DFT-HSE06 gives H2NiO2 (P3m1) (remark: not the ground state) a largest local magnetic moment (spin contribution) of 1.711 μB. When H2NiO2 (beta, brucite type, P-3m1) is measured, the ordered moment is 2 μB (powder, for Ni, neutron diffraction).